- Y5Pb3 (P63/mcm): r²SCAN+D4 net magnetic moment 0.0 μB per atom
- 1T-titanium ditelluride: LDA net magnetic moment 0.0 μB per atom
- monoclinic MoO2 (P21/c): r²SCAN net magnetic moment 0.0 μB per atom
- inverse Heusler Fe2CoGa: PBE0 (remark: in its own antiferromagnetic order) net magnetic moment 0.0 μB per atom [measured: Fe2CoGa (L2_1, Fm-3m): saturation moment per atom = 1.27 μB]
- L21 Co2TiSi: HSE06+D3 net magnetic moment 0.5 μB per atom [measured: saturation moment per atom = 0.49 μB (L2_1 Heusler, 5 K, SQUID magnetometry)]
- pyrite-type nickel diselenide: revTPSS net magnetic moment 0.0 μB per atom
- CeCu2Si2 (I4/mmm): GGA-PBEsol net magnetic moment 0.0 μB per atom
- IrSi3 (P63mc): optB88-vdW net magnetic moment 0.0 μB per atom
- pyrite-type rhodium diselenide: optB86b-vdW net magnetic moment 0.0 μB per atom
- YCrO4 (I41/amd): B3LYP (remark: in its own antiferromagnetic order) net magnetic moment 0.0 μB per atom
- La5Ge3 (P63/mcm): GGA-PBEsol net magnetic moment 0.0 μB per atom
- orthorhombic samarium chromite: revPBE (remark: in its own antiferromagnetic order; 4f moments left out) net magnetic moment 0.0 μB per atom